Simulation summary

CoFe in Cmmm, #65, -1% equibiaxial strain in (001) / DFT-PBEsol / unit-cell edge length a 2.761 Å / b 3.961 Å / unit-cell parameter c 3.985 Å / ρ 8.747 g/cm3 / average nearest-neighbour interatomic distance 2.414 Å / shortest Co nearest-neighbour distance 2.414 Å; vs experimental value: unstrained CoFe (wairauite, Pm-3m): density = 8.23 g/cm³ (calculated from X-ray cell)
ordered Cd0.5Zn0.5 in P-6m2, #187 / DFT-PBEsol / unit-cell edge length a 2.919 Å / unit-cell parameter c 4.791 Å / ρ 8.350 g/cm3 / average nearest-neighbour interatomic distance 2.919 Å
Sb2PI in P3m1, #156, under 1.5 GPa pressure / r²SCAN+D3(BJ) / unit-cell edge length a 3.925 Å / unit-cell parameter c 24.64 Å / ρ 6.081 g/cm3 / average nearest-neighbour interatomic distance 2.859 Å / shortest Sb nearest-neighbour distance 2.635 Å / maximum first-shell bond length around antimony 3.266 Å
ScGa2AlO6 in R3, #146, R3 atomic arrangement with 46% mixed pairs / DFT-PBE / unit-cell edge length a 5.084 Å / unit-cell parameter c 13.56 Å / ρ 5.044 g/cm3 / average nearest-neighbour interatomic distance 1.939 Å
ordered In0.25Ga0.5Al0.25As in Pm, #6 / DFT-PBEsol / unit-cell edge length a 5.758 Å / b 4.080 Å / unit-cell parameter c 8.178 Å / ρ 5.022 g/cm3 / average nearest-neighbour interatomic distance 2.473 Å / cell angle beta (conventional cell) 90.04 degrees
FePtNi2 in Pmm2, #25 / DFT-PBEsol / unit-cell edge length a 3.683 Å / b 3.691 Å / unit-cell parameter c 10.63 Å / ρ 12.70 g/cm3 / average nearest-neighbour interatomic distance 2.521 Å
ordered Na1.5Li0.5ZnS2 in Imm2, #44 / DFT-r2SCAN / unit-cell edge length a 3.898 Å / b 8.513 Å / unit-cell parameter c 11.84 Å / ρ 2.832 g/cm3 / average nearest-neighbour interatomic distance 2.472 Å / shortest Li nearest-neighbour distance 2.310 Å
ordered Ba0.5Sr0.5RuO3 in Amm2, #38, under uniaxial strain of +1.6% in the [100] direction / DFT-PBEsol / unit-cell edge length a 7.580 Å / b 3.242 Å / unit-cell parameter c 10.23 Å / ρ 6.909 g/cm3 / average nearest-neighbour interatomic distance 2.116 Å / shortest Sr nearest-neighbour distance 2.534 Å
ordered Ge2.5Si0.5N4 in F-43m, #216 / DFT-PBE / unit-cell edge length a 8.225 Å / ρ 6.008 g/cm3 / average nearest-neighbour interatomic distance 1.899 Å / shortest Si nearest-neighbour distance 1.828 Å / maximum first-shell bond length around silicon 1.828 Å
PrCr4In8 in I4/mmm / DFT-PBE / unit-cell edge length a 10.02 Å / unit-cell parameter c 5.619 Å
Lu3Eu2Si3 in P63/mcm / PBE+U / unit-cell edge length a 8.575 Å / unit-cell parameter c 6.436 Å
NaCl-type CsCl / DFT-r2SCAN / unit-cell edge length a 7.003 Å / ρ 3.256 g/cm3 / average nearest-neighbour interatomic distance 3.501 Å; vs experimental value: a = 7.02 Å (rocksalt), density = 3.23 g/cm³ (halite type, high-temperature phase)
α-Ti in P63/mmc, #194 / DFT-PBEsol / unit-cell edge length a 2.901 Å / unit-cell parameter c 4.588 Å / ρ 4.755 g/cm3 / average nearest-neighbour interatomic distance 2.840 Å / shortest distance between titanium and a neighbouring atom 2.840 Å; vs experimental value: a = 2.95, c = 4.69 Å (hcp, 293 K, derived from rounded cell volume and c/a), density = 4.5 g/cm³ (α, hexagonal)
CaCu2O4 in I41/a, #88 / DFT-r2SCAN / unit-cell edge length a 5.717 Å / unit-cell parameter c 9.426 Å / ρ 4.984 g/cm3 / average nearest-neighbour interatomic distance 1.919 Å / shortest Ca nearest-neighbour distance 2.425 Å / maximum first-shell bond length around calcium 2.461 Å
InSe, 2D sheet, +4% uniaxial strain along the shortest lattice vector / DFT-PBEsol / unit-cell edge length a 4.163 Å / b 11.01 Å / average nearest-neighbour interatomic distance 2.666 Å / thickness d from the bottommost to the topmost atom 3.298 Å / shortest In nearest-neighbour distance 2.666 Å / maximum first-shell bond length around indium 2.758 Å
Na3MnCPO7 in P21/m, #11 / DFT-PBEsol / unit-cell edge length a 5.146 Å / b 6.709 Å / unit-cell parameter c 8.972 Å / ρ 2.990 g/cm3 / average nearest-neighbour interatomic distance 1.691 Å / cell angle beta (conventional cell) 90.25 degrees; vs experimental value: a = 8.986, b = 6.736, c = 5.16 Å (300 K, powder X-ray diffraction, on the paper's own axes), density = 2.98 g/cm³ (sidorenkite, single crystal, calculated from X-ray cell)
SrFe2Ta2O9 in Cmc21 / PBE+U / unit-cell edge length a 26.40 Å / b 5.672 Å / unit-cell parameter c 5.555 Å
B2NP in Cmm2, #35 / r²SCAN+D3(BJ) / unit-cell edge length a 2.822 Å / b 7.263 Å / unit-cell parameter c 5.021 Å / ρ 2.149 g/cm3 / average nearest-neighbour interatomic distance 1.557 Å / shortest B nearest-neighbour distance 1.453 Å
D022 VNi3 in I4/mmm / DFT-PBE / unit-cell edge length a 3.529 Å / unit-cell parameter c 7.215 Å / ρ 8.393 g/cm3 / average nearest-neighbour interatomic distance 2.495 Å; vs experimental value: a = 3.542, c = 7.173 Å (D022)
ordered Hf0.5Ti0.5O2 in C2/m, #12 / DFT-PBE / unit-cell edge length a 10.94 Å / b 3.945 Å / unit-cell parameter c 7.733 Å / ρ 6.172 g/cm3 / average nearest-neighbour interatomic distance 1.959 Å / cell angle beta (conventional cell) 110.5 degrees; vs experimental value: Hf0.5Ti0.5O2 (Pbcn): density = 7.21 g/cm³
ordered Cd0.25Hg0.25Zn0.5S in Cm, #8 / DFT-PBEsol / unit-cell edge length a 13.28 Å / b 3.950 Å / unit-cell parameter c 6.830 Å / ρ 5.383 g/cm3 / average nearest-neighbour interatomic distance 2.373 Å / cell angle beta (conventional cell) 99.91 degrees
VWMoSi6 in Fmm2, #42 / DFT-PBE / unit-cell edge length a 4.526 Å / b 7.853 Å / unit-cell parameter c 13.56 Å / ρ 6.878 g/cm3 / average nearest-neighbour interatomic distance 2.588 Å / shortest Mo nearest-neighbour distance 2.607 Å
Li3Fe4NiO8 in C2/m / PBE+U / unit-cell edge length a 10.42 Å / b 5.924 Å / unit-cell parameter c 5.945 Å / cell angle beta (conventional cell) 124.6 degrees
NbAlN2 in P-3m1, #164, +2.4% equibiaxial strain in (0001) / DFT-PBE / unit-cell edge length a 2.977 Å / unit-cell parameter c 5.315 Å / ρ 6.021 g/cm3 / average nearest-neighbour interatomic distance 2.126 Å / shortest N nearest-neighbour distance 2.076 Å / maximum first-shell bond length around nitrogen 2.276 Å